{"compound": "NiCu6Zn", "space_group": "P4/mmm", "system": "neutral Zn vacancy, 32-atom cell", "method": "DFT (PBEsol)", "electronic density of states near the Fermi level (within about 0.4 eV) [states/eV per atom]": 0.396}
{"compound": "orthorhombic MoCoGe4", "space_group": "No. 26", "system": "(110) facet, 9.5 Å slab", "method": "DFT (PBEsol)", "work function Φ [eV]": 4.70}
{"compound": "tetragonal Fe2Co3Pd3", "space_group": "No. 115", "system": "neutral Pd vacancy (next to 4 Co, 4 Fe and 4 Pd), 32-atom supercell, referenced to the pure elements", "method": "r2SCAN meta-GGA", "E_form [eV]": 1.92}
{"compound": "cubic LaYAg2", "space_group": "No. 225", "system": "(110) facet, 5.2 Å slab", "method": "r2SCAN meta-GGA", "electronic density of states near the Fermi level (within about 0.2 eV) [states/eV per atom]": 1.262}
{"compound": "trigonal Sc6RuTe2", "space_group": "No. 157", "system": "Mo dopant on a Sc site (11-fold site), 1/18 substitution", "method": "r²SCAN+SOC", "remark": "doubtful: it includes the strain energy of another functional's geometry", "substitution energy [eV]": 2.15}
{"compound": "orthorhombic AcBr2I", "space_group": "No. 63", "system": "(110) facet, 8.9 Å slab", "method": "HSE06 hybrid DFT", "ionization potential [eV]": 6.62}
{"compound": "Hf2MnB2", "space_group": "P4/mbm", "system": "(101) surface, 7.3 Å film", "method": "HSE06 hybrid DFT", "remark": "doubtful", "work function Φ [eV]": 3.56}
{"compound": "orthorhombic IrBiS", "space_group": "No. 29", "system": "(100) facet, 12.3 Å slab", "method": "HISS+SOC", "theoretical smallest direct gap [eV]": 0.937}
{"compound": "orthorhombic Ba4BiI5", "space_group": "No. 71", "system": "neutral I vacancy (4-fold site), 30 atoms per supercell", "method": "DFT (PBEsol)", "remark": "doubtful", "total spin moment ms of the cell [Bohr magnetons]": 0.497, "maximum local spin moment [Bohr magnetons]": 0.020}
{"compound": "triclinic CdHg5Te6", "space_group": "No. 1", "system": "Cu dopant on a Hg site (site 3 of 5), 1/10 substitution", "method": "r2SCAN meta-GGA", "lattice parameter a [Å]": 4.579, "b-axis lattice constant [Å]": 7.963, "unit-cell edge length c [Å]": 12.20, "avg. dopant–NN distance (4 neighbors) [Å]": 2.595, "change in cell volume per atom [%]": -3.378}
{"compound": "Ta2O5", "space_group": "C2/m", "method": "r2SCAN meta-GGA", "remark": "doubtful: two programs disagree under PBEsol", "V/N [Å^3/atom]": 17.5, "experiment": "Ta2O5 (Pmmm): volume 12.73 Å³/atom (diffraction)"}
{"compound": "monoclinic KAlS2", "space_group": "No. 15", "system": "(001) facet, 5.1 Å slab", "method": "DFT-LDA", "remark": "doubtful: the cells may differ in a second way, such as a distortion that only some of them made, so their differences needn't come from the stated change", "ionization potential [eV]": 4.99}
{"compound": "monoclinic Na2YScSe4", "space_group": "No. 10", "method": "r²SCAN+D3(BJ)", "⟨ε∞⟩": 5.889, "orientationally averaged refractive index in the long-wavelength limit": 2.427}
{"compound": "monoclinic Ta2W4Mo", "space_group": "No. 8", "system": "neutral W vacancy (site 1 of 4), 28-atom supercell, referenced to the pure elements", "method": "DFT (PBEsol)", "E_form [eV]": 4.30}
{"compound": "CaPtAs", "space_group": "P-6m2", "system": "neutral As vacancy, 24-atom cell, from the pure elements", "method": "r2SCAN meta-GGA", "E_form [eV]": 3.04}
{"compound": "Ba2NH", "space_group": "P-3m1", "system": "(11-20) surface, 5.8 Å film", "method": "WC", "ionization potential [eV]": 1.98}
{"compound": "rhombohedral Mo2S2SeTe", "space_group": "No. 160", "system": "P dopant on a S site (site 2 of 2), doped with 25% phosphorus", "method": "HSE06 hybrid DFT", "theoretical occupied-unoccupied gap [eV]": 0.000}
{"compound": "Rh2ZnB", "space_group": "Cmcm", "system": "(110) surface, 8.4 Å film", "method": "HSE06 hybrid DFT", "electronic density of states near the Fermi level (within about 0.2 eV) [states/eV per atom]": 0.266}
{"compound": "Ga5P3Sb2", "space_group": "Imm2", "system": "(100) surface, 8.1 Å film", "method": "DFT (PBEsol)", "conduction band minimum below the vacuum level [eV]": 4.10}
{"compound": "Ti2Nb3N5", "space_group": "I4/mmm", "system": "(110) surface, 4.3 Å film", "method": "r2SCAN meta-GGA", "⟨dNN⟩ [Å]": 2.116, "film thickness t from the outermost nuclear positions [Å]": 2.462, "minimum interatomic distance [Å]": 2.045}
{"compound": "trigonal SnGeSi", "space_group": "No. 164", "method": "HSEsol", "electronic density of states near the Fermi level (within about 0.4 eV) [states/eV per atom]": 0.173}
{"compound": "trigonal Ge3Si8C", "space_group": "No. 156", "system": "Sn dopant on a Si site (site 5 of 8), 1/32 substitution", "method": "DFT-LDA", "remark": "doubtful: it includes the strain energy of another functional's geometry", "substitution energy [eV]": 0.85}
{"compound": "cubic LaRhSi", "space_group": "No. 198", "method": "AM05", "electronic density of states near the Fermi level (within about 0.4 eV) [states/eV per atom]": 0.476}
{"compound": "tetragonal BaSc2As2", "space_group": "No. 139", "system": "(100) facet, 4.4 Å slab", "method": "r2SCAN meta-GGA", "surface energy σ [J m⁻²]": 0.78}